Simulation summary

zinc-blende CdSe (F-43m, #216) by BLYP → hole mass (harmonic mean over directions) 0.121 m_e [lab value: CdSe (P63mc): hole mass 0.6 m_e]
PtNi<sub>2</sub>CuAl<sub>4</sub> (P4mm, #99), (110) surface plane, 6.2 Å thick film by DFT-r2SCAN → surface energy 1.44 J/m²
In8As3Sb5 (P-1), Te substituting for Sb (site 3 of 3), 20% Te by DFT-HSE06 → density of states within about 0.4 eV of the Fermi level 0.402 states/eV per atom
Li2O (Pnma), (010) surface, 4.6 Å film by optB88-vdW → electron affinity 1.70 eV
Sr<sub>2</sub>OsH<sub>6</sub> (Fm-3m, #225) by r²SCAN+D3(BJ) → calculated widest gap near the Fermi level 2.801 eV, calculated gap between filled and empty levels 2.801 eV
Hf<sub>2</sub>Zr<sub>2</sub>Al<sub>3</sub> (Cmmm, #65), neutral Hf vacancy, 28-atom host supercell by DFT-HSE06 → density of states within about 0.4 eV of the Fermi level 0.527 states/eV per atom
UO<sub>2</sub>F<sub>2</sub> (R-3m, #166), N on the O site, site fraction 1/14 by r²SCAN+D3(BJ) → net spin moment of the cell 1 μB, largest spin moment on one atom 0.497 μB
HfNbN<sub>2</sub> (P-6m2, #187), Ta on the Nb site (site 1 of 2), site fraction 1/12 by r²SCAN+SOC → density of states within about 0.4 eV of the Fermi level 0.286 states/eV per atom
Cr<sub>3</sub>Mn<sub>4</sub> (I4/mmm, #139), (001) surface plane, 9.7 Å thick film by HSEsol (remark: doubtful: it includes the strain energy of another functional's geometry) → surface energy 3.86 J/m²
ZnAs2 (P21/c), (001) surface, 7.8 Å film by DFT-HSE06 → electron affinity 3.66 eV
Zr<sub>3</sub>GeO<sub>8</sub> (Fmm2, #42), Br on the O site (4-fold site), site fraction 1/16 by TM → net spin moment of the cell 1 μB, largest spin moment on one atom 0.292 μB
BaCa<sub>2</sub>MgSe<sub>4</sub> (Cmcm, #63), Br on the Se site (next to 4 Ca), site fraction 1/16 by MS-PBEl → calculated widest gap near the Fermi level 2.451 eV, calculated gap between filled and empty levels 0.000 eV
IrCo (I4<sub>1</sub>/amd, #141), (001) surface plane, 7.4 Å thick film by HISS (remark: doubtful) → work function 4.99 eV
InGa<sub>6</sub>As<sub>4</sub>Sb<sub>3</sub> (P1, #1), neutral Sb-on-As antisite defect (site 1 of 4), 28-atom supercell, referenced to the pure elements by DFT (LDA) (remark: doubtful: it includes the strain energy of another functional's geometry) → defect formation energy 0.34 eV
Ti<sub>4</sub>CuBi<sub>2</sub> (I4/mcm, #140), (101) surface plane, 8.7 Å thick film by DFT-HSE06 → calculated band gap 0.00 eV
CuAu-type CuInS<sub>2</sub>, Ir on the In site, site fraction 1/8 by B3LYP → calculated widest gap near the Fermi level 0.317 eV, calculated gap between filled and empty levels 0.000 eV, net spin moment of the cell 2 μB, largest spin moment on one atom 1.067 μB [lab value: undoped CuInS2 (I-42d): band gap 1.56 eV (powder, optical transmission)]